- monoclinic C6H10S6 [C2, No. 5], P = 6 GPa: HSE06+D3(BJ) electron band mass 1.41 m_0
- hexagonal Ge2Bi2Te5, (0001) biaxial strain, ε = -0.8%: r²SCAN+rVV10 cell parameter a 4.270 Å, lattice constant c 17.62 Å, mass density 7.168 g cm⁻³, average nearest-neighbor distance 3.004 Å, shortest Bi nearest-neighbour distance 3.038 Å, distance from Bi to its farthest first-shell neighbor 3.259 Å [measured: unstrained Ge2Bi2Te5 (P-3m1): a = 4.299 Å (powder X-ray diffraction); unstrained Ge2Bi2Te5 (trigonal, P-3m1): density 7.28 g/cm³ (87 K, calculated from lattice parameters)]
- Pb4CdS2Se3 [R-3m]: r²SCAN+SOC formation energy -0.58 eV/atom
- tetragonal AlCu4Mg3 [I4/mmm, No. 139]: SOGGA volume 14.3 Å³ per atom
- MgZn3Se2Te2 [Cmm2]: r²SCAN calculated energy gap 1.62 eV
- rhombohedral Al6BAs7 [R3m, No. 160]: PBEsol electron band mass 0.10 m_0
- monoclinic ZnHgMg2S4 [Cm, No. 8], (010) biaxial strain, ε = -1.5%: PET-OMat-S (machine-learned potential) volume 22.8 Å³ per atom
- Zr3S2Se2Te2 [P3m1]: HSE06+D3(BJ) (remark: doubtful: it includes the strain energy of another functional's geometry) formation energy -1.25 eV/atom
- hexagonal HfB2, under uniaxial strain of +3% in the [1-100] direction: TPSS DOS near E_F (about ±0.2 eV) 0.108 states/eV per atom
- tetragonal Mg3BN3 [P4/mmm, No. 123], under uniaxial strain of +1.5% in the [001] direction: vdW-DF2 volume 11.6 Å³ per atom [measured: unstrained Mg3BN3 (P63/mmc): volume 12.46 Å³/atom (diffraction)]
- Ag2Te2O7 [Imma], +1.5% biaxial strain in the (001) plane: r²SCAN (remark: doubtful) strain energy per atom 3.797 meV atom⁻¹
- rhombohedral In2SbSe [R-3m, No. 166]: PET-OMat-S (machine-learned potential) volume 27.4 Å³ per atom